{"formula": "Sc2AlN3", "sg": "P-3m1", "xc": "LDA", "bulk modulus K [GPa]": 239}
{"formula": "InGaAlAs3", "sg": "#156", "xc": "r2SCAN", "bulk modulus K [GPa]": 68}
{"formula": "PtCoGeSi", "sg": "#99", "xc": "PET-OMat-S (machine-learned potential)", "bulk modulus K [GPa]": 174}
{"formula": "MoPAs", "sg": "#36", "xc": "PET-OMAD-S (machine-learned potential)", "bulk modulus K [GPa]": 165}
{"formula": "InGa4Al3N8", "sg": "#8", "xc": "SevenNet-0 (machine-learned potential)", "bulk modulus K [GPa]": 181}
{"formula": "cubic lanthanum dihydride", "lab value": "bulk modulus = 66.7 GPa (at room temperature, by high-pressure x-ray diffraction)", "xc": "PBEsol", "bulk modulus K [GPa]": 67}
{"formula": "YAl3O6", "sg": "#146", "xc": "SevenNet-l3i5+D3(BJ) (machine-learned potential)", "bulk modulus K [GPa]": 189}
{"formula": "InH2F", "sg": "#123", "xc": "PW91", "bulk modulus K [GPa]": 54}
{"formula": "Ag (silver)", "sg": "#225", "lab value": "bulk modulus = 100.7 GPa (300 K)", "xc": "PBEsol", "bulk modulus K [GPa]": 119}
{"formula": "B2 LaHg", "xc": "PET-MAD-S 1.6 (machine-learned potential)", "bulk modulus K [GPa]": 51}
{"formula": "WNbVSi6", "sg": "#3", "xc": "SevenNet-l3i5 (machine-learned potential)", "bulk modulus K [GPa]": 184}
{"formula": "MgHgS2", "sg": "#115", "xc": "PET-OMat-S (machine-learned potential)", "bulk modulus K [GPa]": 52}